{"compound": "B2 AlCo", "space_group": "Pm-3m, #221", "method": "GGA-PBE", "volume [Å³/atom]": 11.6}
{"compound": "Li4MgNi3O8", "space_group": "R-3m, #166", "method": "r²SCANh", "volume [Å³/atom]": 8.2}
{"compound": "CrO6Ti2", "space_group": "C2/c, #15", "method": "GGA-PBE", "volume [Å³/atom]": 11.3}
{"compound": "Ac2MnO6Pd", "space_group": "P2_1/c, #14", "method": "r²SCAN+U", "volume [Å³/atom]": 13.1}
{"compound": "As2F4", "space_group": "Pnnm", "method": "r²SCAN+D4", "volume [Å³/atom]": 16.6}
{"compound": "Na2O4SiZn", "space_group": "Pc, #7", "experiment": "volume 12.51 Å³/atom (diffraction)", "method": "r²SCAN", "volume [Å³/atom]": 12.5}
{"compound": "chalcopyrite BCuSe2", "method": "r²SCANh", "volume [Å³/atom]": 16.9}
{"compound": "Br2Ca", "space_group": "C2/m, #12", "experiment": "Br2Ca (Pnnm): volume 32.74 Å³/atom (diffraction)", "method": "r²SCAN+rVV10", "volume [Å³/atom]": 33.7}
{"compound": "Ac4O5Te", "space_group": "I-4, #82", "method": "r²SCAN", "volume [Å³/atom]": 22.2}
{"compound": "AsLaPt", "space_group": "P6_3/mmc, #194", "method": "r²SCAN+rVV10", "volume [Å³/atom]": 22.2}
{"compound": "MnPd2Sn", "space_group": "P4/mmm, #123", "experiment": "MnPd2Sn (Fm-3m): volume 16.25 Å³/atom (diffraction)", "method": "GGA-PBE", "volume [Å³/atom]": 16.9}
{"compound": "K2Ni2TeO6", "space_group": "Cmcm", "method": "r²SCAN+U", "volume [Å³/atom]": 13.6}
{"compound": "Ag2Cl5Pd", "space_group": "P-1, #2", "method": "r²SCAN", "volume [Å³/atom]": 23.5}
{"compound": "Au2GaRb2", "space_group": "Cmcm, #63", "method": "r²SCAN", "volume [Å³/atom]": 33.3}
{"compound": "Br7Cl10P", "space_group": "R3, #146", "method": "r²SCAN+D3", "volume [Å³/atom]": 29.7}
{"compound": "Be2LaMn2", "space_group": "I4/mmm, #139", "method": "r²SCAN", "volume [Å³/atom]": 17.2}